crystal	space group	case	functional	remark	result	expt.
Y3Pd4	R-3	neutral missing Pd atom (VPd) (site 1 of 3), simulation box of 28 atoms	GGA-PBEsol	-	DOS near E_F (about ±0.4 eV) 0.569 states/eV per atom	-
Ta2SiC	P4/mmm	-	GGA-PBE	-	DOS near E_F (about ±0.4 eV) 0.462 states/eV per atom; formation energy referenced to the Fm-3m phases of TaC and TaSi 441.7 meV per atom	-
Li2Sn5	P4/mbm	Bi-on-Sn substitution (BiSn) (site 2 of 2), 5% Bi-doped	r²SCAN	doubtful	DOS near E_F (about ±0.4 eV) 0.359 states/eV per atom	-
ordered Zr0.5Ti0.5H	Pmmm	neutral interstitial C (C_i), simulation box of 32 atoms	r²SCAN	-	DOS near E_F (about ±0.4 eV) 0.477 states/eV per atom	-
HfZr3CN3	P3m1	-	rSCAN	-	DOS near E_F (about ±0.4 eV) 0.250 states/eV per atom	-
AgHf2Sb3	P-4m2	neutral antisite Ag on the Hf sublattice (AgHf), simulation box of 24 atoms	r²SCAN	doubtful: the average over energy may be far from the value at the Fermi level itself, and can even change the other way	DOS near E_F (about ±0.4 eV) 0.438 states/eV per atom	-
PdNiSi	P-62m	Pt-on-Pd substitution (PtPd), 16.7% Pt-doped	r²SCAN	-	DOS near E_F (about ±0.4 eV) 0.229 states/eV per atom	-
rhombohedral Cr2Se3	R-3	-	revPBE	-	DOS near E_F (about ±0.4 eV) 0.291 states/eV per atom; spin polarisation of the electronic states near the Fermi level 94.73 %; highest spin magnetic moment among all atomic sites 3.225 μB	ordered moment 2.6 μB (for Cr, 6.5 K, quoted from the magnetic structure study of Adachi et al.)
WGeSi	I4mm	Al-on-Ge substitution (AlGe), 20% Al-doped	GGA-PBEsol	doubtful: the average over energy may be far from the value at the Fermi level itself, and can even change the other way	DOS near E_F (about ±0.4 eV) 0.228 states/eV per atom	-
NaBiH6	R-3	Sn-on-Bi substitution (SnBi), sublattice concentration 1/4	GGA-PBE	-	DOS near E_F (about ±0.4 eV) 0.167 states/eV per atom	-
Ti7WC4	R3m	Cl-on-C substitution (ClC) (next to 6 Ti), sublattice concentration 1/8	GGA-PBEsol	-	DOS near E_F (about ±0.4 eV) 0.753 states/eV per atom	-
Hf2Ti2NbN5	R3m	Zr-on-Hf substitution (ZrHf) (site 1 of 2), 25% Zr-doped	r²SCAN+SOC	-	DOS near E_F (about ±0.4 eV) 0.370 states/eV per atom	-